Crystal  Space group  System  Functional  Remark  Result  experimental value
NbGa3  I4/mmm  -  DFT (PBE)  -  N(E) within ~0.2 eV of EF 0.165 states/eV per atom; Fermi velocity averaged over the Fermi surface 3.336 10⁵ m/s  -
Al₄PAs₃  I4̄2m  -  GFN1-xTB (tight binding)  without LO-TO splitting  highest phonon wavenumber at q = 0 (without LO–TO splitting) 396 cm-1  -
rock-salt calcium monoselenide  -  (001)-plane biaxial strain: -1.2%  DFT (PBEsol)  -  K0 57 GPa  unstrained CaSe (Fm-3m): bulk modulus 51 GPa (equation of state)
NiZn3  P4/mmm  on the lattice of NiCu3  DFT (PBEsol)  -  mean nearest-neighbour (NN) spacing 2.437 Å; average distance from the Zn site to its 12 nearest neighbors 2.518 Å  -
B2 AgMg  -  -  PBE+D4  -  N(E) within ~0.2 eV of EF 0.288 states/eV per atom; Fermi velocity averaged over the Fermi surface 12.86 10⁵ m/s; unscreened plasma energy averaged over polarisation directions 8.493 eV; directionally averaged resistivity–mean free path product 9.161 10⁻¹⁶ Ω m²  -
NbHfCN  P3m1  -  r2SCAN meta-GGA  -  basal-plane ρe-ph at 300 K 32.80 uOhm cm; phonon-limited electrical resistivity ρc at 300 K 18.32 uOhm cm; λe-ph 0.292; mean free path of electrons at 300 K 15.06 nm  -
AlB2-type scandium diboride  -  +2.25% shear, axes [112̄0] and [11̄00]  r2SCAN meta-GGA  -  room-temperature resistivity 9 uOhm cm  unstrained ScB2 (P6/mmm): resistivity 55 μΩ cm (293 K, approximate, read from a figure)
In3BN4  P-43m  -  r2SCAN meta-GGA  doubtful: it includes the strain energy of another functional's geometry  ΔH_mix relative to BN (F4̄3m) and InN (F4̄3m) 327.9 meV atom⁻¹  -